Calculated properties

## Bi<sub>2</sub>Te<sub>2</sub>Se [R-3m, No. 166], -4.5% biaxial strain in the (0001) plane
LDA (VWN) results
remark: doubtful: the gap is so narrow that the bands may be crossed or inverted
calculated smallest direct gap: 0.338 eV
lab value: unstrained Bi2Te2Se (tetradymite, rhombohedral, R-3m): band gap 0.26 eV (powder, 300 K, diffuse reflectance FT-IR)

## ZnO (zinc oxide) [F-43m, No. 216]
DFT-LDA results
shear modulus (Hill average): 42.90 GPa
Young's modulus (Hill average): 118.3 GPa
elastic constant C11: 190.1 GPa
elastic constant C12: 148.4 GPa
elastic constant C44: 69.27 GPa
lab value: ZnO (P63mc): shear modulus 45.6 GPa (ceramic, pore-free), Young's modulus 123.5 GPa (bulk reference value, conventional grain size)

## Pt-Ni-Cu compound Pt<sub>2</sub>NiCu<sub>9</sub> [P4/mmm, No. 123], +1.2% shear strain between [001] and [100]
DFT (PBEsol) results
mean distance to the nearest neighbour: 2.520 Å
shortest distance from Pt to its first shell of neighbours: 2.571 Å
longest distance from Pt to its first shell of neighbours: 2.608 Å

## LiCrS<sub>2</sub> (lithium chromium sulfide) [C2/m, No. 12], +1.6% biaxial strain in the (001) plane, other dimensions held
MACE-MPA-0 (machine-learned potential) results
energy relative to the unstrained cell: 5.036 meV/atom
mean in-plane stress, positive in tension: 3.104 GPa

## KTaO3 [Pm-3m]
SevenNet-l3i5 (machine-learned potential) results
lowest optical phonon at the zone centre (negative if imaginary): -59.66 cm⁻¹

## CeAu₄Si₂ [Cmmm], +3% biaxial strain in the (100) plane, other dimensions held
DFT (PBE) results
spin polarisation near the Fermi level: 70.37 %
largest spin moment on one atom: 0.716 μB
mean in-plane stress, positive in tension: 6.419 GPa

## NaMnH<sub>3</sub> (sodium manganese hydride) [Pm-3m, No. 221], +1.5% biaxial strain in the (111) plane
DFT (PBEsol) results
remark: not the ground state
largest spin moment on one atom: 3.792 μB
energy relative to the unstrained cell: 1.327 meV/atom
mean in-plane stress, positive in tension: 1.559 GPa

## MoSe2, sheet
DFT (r2SCAN) results
electron effective mass: 0.49 m_e

## BiSbSe<sub>3</sub>, atomically thin sheet, +4% biaxial strain in its plane
DFT (PBEsol) results
electron affinity: 5.6 eV

## CsLaTe2 [R-3m]
DFT-LDA results
elastic constant C13: 21.91 GPa
elastic constant C33: 52.39 GPa
elastic constant C44: 21.50 GPa
Poisson's ratio (Hill average): 0.268
longitudinal speed of sound in a polycrystal: 3.154 km/s
transverse speed of sound in a polycrystal: 1.774 km/s

## ScNbS4 [P2/m]
rev-vdW-DF2 results
volume: 21 Å³/atom

## Cu-Pd-Sn compound Cu<sub>2</sub>PdSn [P2<sub>1</sub>/m, No. 11], +0.5% biaxial strain in the (001) plane
DFT (r2SCAN) results
lattice constant a: 4.823 Å
lattice constant b: 4.473 Å
lattice constant c: 5.502 Å
density: 9.857 g/cm³
mean distance to the nearest neighbour: 2.621 Å
shortest distance from Pd to its first shell of neighbours: 2.714 Å

## Mg-In compound MgIn<sub>3</sub> [Cmmm, No. 65]
SevenNet-0 (machine-learned potential) results
remark: doubtful: it relaxed to a cell whose proportions differ from the given one's by over 8%
formation energy: 0.0 eV/atom

## IrPdGe (iridium palladium germanide) [P-62m, No. 189]
DFT (PBE) results
formation energy: -0.3 eV/atom

## trigonal Se [P3121], +2% uniaxial strain along [11-20], other dimensions held
r2SCAN+D3(BJ) results
remark: doubtful
hole mass (harmonic mean over directions): 0.394 m_e
lab value: unstrained Se (trigonal, P3121): hole mass 1.4 m_e (density-of-states)

## CrNb<sub>3</sub>N<sub>4</sub> (chromium niobium nitride) [R-3m, No. 166]
MACE-MPA-0 (machine-learned potential) results
volume: 10 Å³/atom